{"formula": "Ga3NSb2", "sg": "I-4m2", "xc": "DFT (LDA)", "remark": "without LO-TO splitting", "ω_max(Γ) [cm-1]": 366}
{"formula": "A15 Fe", "case": "+2.4% (001) biaxial strain", "xc": "MACE-MPA-0 (machine-learned potential)", "lowest optical-branch frequency at the BZ center (negative for an imaginary mode) [cm-1]": 123.2}
{"formula": "K2GaScO4", "sg": "No. 10", "xc": "DFT-PBEsol", "remark": "without LO-TO splitting", "ω_max(Γ) [cm-1]": 552}
{"formula": "Hf2GaBi3", "sg": "No. 115", "case": "-1.5% (001) biaxial strain", "xc": "PET-MAD-S 1.6 (machine-learned potential)", "average volume per atom [Å³/atom]": 24}
{"formula": "pyrite-type SiN2", "case": "-2.4% (001) biaxial strain", "xc": "DFT-PBEsol", "remark": "without LO-TO splitting", "ω_max(Γ) [cm-1]": 1071}
{"formula": "Rb3NbSeTe3", "sg": "No. 160", "case": "-2.4% (0001) biaxial strain", "xc": "DFT-PBEsol", "remark": "doubtful", "average high-frequency dielectric constant": 5.407, "mean long-wavelength refractive index": 2.325}
{"formula": "MgCd4SeTe4", "sg": "No. 44", "xc": "r²SCAN+SOC", "average volume per atom [Å³/atom]": 33}
{"formula": "ErVO4", "sg": "I41/a", "xc": "DFT-r2SCAN", "net magnetic moment μ [μB per atom]": 0.5}
{"formula": "BaZnTe2O7", "sg": "No. 40", "case": "-1% (001) biaxial strain", "xc": "DFT-HSE06", "a-axis lattice constant [Å]": 5.495, "b [Å]": 15.37, "length of lattice vector c [Å]": 7.338, "volumetric mass density [g cm⁻³]": 6.109, "mean NN distance [Å]": 1.982, "d_min(Ba–first shell) [Å]": 2.794, "experiment": "BaZnTe2O7 (Ama2): a = 5.55, b = 15.316, c = 7.31 Å (296 K, diffraction, on the paper's own axes)"}
{"formula": "Ba2AgAsO6", "sg": "No. 87", "xc": "DFT-PBEsol", "m_e* [m₀]": 1.73}
{"formula": "Heusler Co2MnGa", "case": "uniaxially strained by +1.5% along [111]", "xc": "DFT-PBEsol", "average volume per atom [Å³/atom]": 11}
{"formula": "Si3C", "sg": "P-3m1", "case": "+1% uniaxial strain along [11-20]", "xc": "MEAM (force field)", "average volume per atom [Å³/atom]": 15}
{"formula": "Sr4O3F2", "sg": "No. 12", "xc": "HLE17", "m_e* [m₀]": 0.55}
{"formula": "NaBaSeF", "sg": "No. 129", "xc": "optB88-vdW", "m_e* [m₀]": 0.32}
{"formula": "Sr2ScLaIr", "sg": "No. 123", "xc": "BLYP", "lowest optical-branch frequency at the BZ center (negative for an imaginary mode) [cm-1]": 52.48}
{"formula": "LaSb2O4Br", "sg": "P4/mmm", "xc": "HLE17", "m_e* [m₀]": 0.33}